DFT results

We ran vdW-DF2 on K2Mn(SO4)2·2H2O (P-1) and found that its cell parameter a is 6.618 Å, its lattice parameter b is 7.445 Å, its c-axis lattice parameter is 10.923 Å, its α is 72.60 °, its ∠(a, c) is 74.10 ° and its interaxial angle gamma is 69.88 °.
Experimentally, CrCl2 (Pnnm) has a = 5.974, b = 6.624, c = 3.488 Å (diffraction, on the paper's own axes). When CrCl2 (Pnnm) is calculated with optB86b-vdW, the cell parameter a is 5.864 Å, the lattice parameter b is 6.563 Å and the c-axis lattice parameter is 3.407 Å.
When In3CuK2Se6 (C2/c) is calculated with SCAN, the cell parameter a is 11.518 Å, the lattice parameter b is 11.531 Å, the c-axis lattice parameter is 21.326 Å and the ∠(a, c) is 97.87 °.
In the lab, Ag5CsTe3 (P42/mnm) shows a = 14.67, c = 4.6 Å. We ran optB88-vdW on Ag5CsTe3 (P42/mnm) and found that its cell parameter a is 14.740 Å and its c-axis lattice parameter is 4.605 Å.